ε-FeSi [P2₁3] (ε = -3% along [001], all other strain components zero) was studied in PBE (remark: without LO-TO splitting), where its highest phonon wavenumber at q = 0 (without LO–TO splitting) equals 494 1/cm. Experimentally, unstrained FeSi (cubic, P213) has a highest zone-centre phonon of 466 cm⁻¹ (single crystal, 20 K, infrared reflectivity with Kramers-Kronig analysis). Ga₂TeSe [P6̄m2] was studied in LDA (remark: without LO-TO splitting), where its highest phonon wavenumber at q = 0 (without LO–TO splitting) equals 302 1/cm. HfTiSe₄ [Imma] was studied in PBE (remark: without LO-TO splitting), where its highest phonon wavenumber at q = 0 (without LO–TO splitting) equals 268 1/cm. B₂NP [R3m] (under biaxial strain of +0.8% in the (112̄0) plane) was studied in GFN1-xTB (tight binding) (remark: without LO-TO splitting), where its highest phonon wavenumber at q = 0 (without LO–TO splitting) equals 933 1/cm. Au₃AgSe₂ [R3̄m] was studied in PET-MAD-S 1.6 (machine-learned potential) (remark: without LO-TO splitting), where its highest phonon wavenumber at q = 0 (without LO–TO splitting) equals 148 1/cm. Ti₂NbTa₃C₆ [Pm] was studied in SevenNet-l3i5 (machine-learned potential) (remark: without LO-TO splitting), where its highest phonon wavenumber at q = 0 (without LO–TO splitting) equals 680 1/cm. Ga₃InAs₂Sb₂ [Pm] was studied in SevenNet-0 (machine-learned potential) (remark: without LO-TO splitting), where its highest phonon wavenumber at q = 0 (without LO–TO splitting) equals 198 1/cm. Within MACE-MPA-0 (machine-learned potential), TaMo2CrN4 [P3m1] (remark: without LO-TO splitting) is found to have a highest phonon wavenumber at q = 0 (without LO–TO splitting) of 576 1/cm. Within PBEsol, ZrPbO₃ [Amm2] (under biaxial strain of +1.5% in the (100) plane) (remark: without LO-TO splitting) is found to have a highest phonon wavenumber at q = 0 (without LO–TO splitting) of 551 1/cm. Within MACE-MPA-0+D3(BJ) (machine-learned potential), HfNiGe [F-43m] (-2% biaxial strain in the (001) plane) (remark: without LO-TO splitting) is found to have a highest phonon wavenumber at q = 0 (without LO–TO splitting) of 244 1/cm. In3ScO6 [R3] was studied in MACE-MPA-0+D3(BJ) (machine-learned potential) (remark: without LO-TO splitting), where its highest phonon wavenumber at q = 0 (without LO–TO splitting) equals 600 1/cm. Within LDA, SiGe [Pmma] (under biaxial strain of +3% in the (010) plane) (remark: without LO-TO splitting) is found to have a highest phonon wavenumber at q = 0 (without LO–TO splitting) of 451 1/cm. When Si0.5Ge0.5 (diamond-type random alloy, Fd-3m) is measured, the highest zone-centre phonon is 490 cm⁻¹ (film, 300 K, Raman scattering). Pb2SnTi3O9 [P4/mmm] was studied in SevenNet-l3i5 (machine-learned potential) (remark: without LO-TO splitting), where its highest phonon wavenumber at q = 0 (without LO–TO splitting) equals 685 1/cm. anhydrite (CaSO₄) (under biaxial strain of -3% in the (010) plane) was studied in PBEsol (remark: without LO-TO splitting), where its highest phonon wavenumber at q = 0 (without LO–TO splitting) equals 1126 1/cm. In the lab, unstrained CaSO4 (Cmcm) shows a highest zone-centre phonon of 1160 cm⁻¹ (Raman). rock-salt CaSe [Fm-3m] was studied in PBEsol (remark: without LO-TO splitting), where its highest phonon wavenumber at q = 0 (without LO–TO splitting) equals 182 1/cm. Experimentally, CaSe (Fm-3m) has a highest zone-centre phonon of 168 cm⁻¹ (single crystal, infrared reflection). Within r²SCAN, scheelite-type KTcO4 [I41/a] (at 6 GPa) (remark: without LO-TO splitting) is found to have a highest phonon wavenumber at q = 0 (without LO–TO splitting) of 969 1/cm. Within SevenNet-0 (machine-learned potential), an atomically thin sheet of TaSTe (in-plane strain: +2%, biaxial) (remark: without LO-TO splitting) is found to have a highest phonon wavenumber at q = 0 (without LO–TO splitting) of 247 1/cm. Within LDA, rock-salt SnSb [Fm3̄m] (remark: without LO-TO splitting) is found to have a highest phonon wavenumber at q = 0 (without LO–TO splitting) of 86 1/cm. Within PBE+D3(BJ), MoWO₄ [P6̄m2] (remark: without LO-TO splitting) is found to have a highest phonon wavenumber at q = 0 (without LO–TO splitting) of 722 1/cm. Within PET-MAD-S 1.6+D3(BJ) (machine-learned potential), Zr₃HfO₈ [Pmm2] (+1.6% biaxial strain parallel to (100), zero out-of-plane strain) (remark: without LO-TO splitting) is found to have a highest phonon wavenumber at q = 0 (without LO–TO splitting) of 689 1/cm. VNbN₂ [Pmm2] (under biaxial strain of +0.8% in the (001) plane) was studied in PBE (remark: without LO-TO splitting), where its highest phonon wavenumber at q = 0 (without LO–TO splitting) equals 608 1/cm. Within PBE+D3, HgCdI₄ [P4̄m2] (remark: without LO-TO splitting) is found to have a highest phonon wavenumber at q = 0 (without LO–TO splitting) of 164 1/cm. hexagonal MoP (under biaxial strain of +2.4% in the (0001) plane) was studied in PBEsol (remark: without LO-TO splitting), where its highest phonon wavenumber at q = 0 (without LO–TO splitting) equals 399 1/cm. Measurements on unstrained MoP (P-6m2) find a highest zone-centre phonon of 409 cm⁻¹ (single crystal, Raman at room temperature). Within rev-vdW-DF2, ZrNbC₂ [P4/mmm] (remark: without LO-TO splitting) is found to have a highest phonon wavenumber at q = 0 (without LO–TO splitting) of 622 1/cm. Within PBEsol, IrLaSi₃ [I4mm] (-2.25% biaxial strain parallel to (110), zero out-of-plane strain) (remark: without LO-TO splitting) is found to have a highest phonon wavenumber at q = 0 (without LO–TO splitting) of 417 1/cm. Ga₂PAs [P4̄m2] (using the In₂PAs cell parameters) was studied in GFN1-xTB (tight binding) (remark: without LO-TO splitting), where its highest phonon wavenumber at q = 0 (without LO–TO splitting) equals 231 1/cm. Ga₅P₃As₂ [R3m] was studied in GFN1-xTB (tight binding) (remark: without LO-TO splitting), where its highest phonon wavenumber at q = 0 (without LO–TO splitting) equals 335 1/cm. Within PBE, Mg3ZnSe4 [Cmmm] (remark: doubtful; without LO-TO splitting) is found to have a highest phonon wavenumber at q = 0 (without LO–TO splitting) of 475 1/cm. Within WC, TaAlO₄ [Cmmm] (+1.8% shear deformation between [100] and [001]) (remark: without LO-TO splitting) is found to have a highest phonon wavenumber at q = 0 (without LO–TO splitting) of 846 1/cm. Within GFN1-xTB (tight binding), HfTi₅CN₅ [P3m1] (remark: without LO-TO splitting) is found to have a highest phonon wavenumber at q = 0 (without LO–TO splitting) of 580 1/cm. Within LAK, ZnSiN₂ [P3m1] (remark: doubtful; without LO-TO splitting) is found to have a highest phonon wavenumber at q = 0 (without LO–TO splitting) of 1032 1/cm. cubic Li3Bi [Fm-3m] (+1.2% biaxial strain in the (001) plane) was studied in PBE+D3(BJ) (remark: without LO-TO splitting), where its highest phonon wavenumber at q = 0 (without LO–TO splitting) equals 342 1/cm.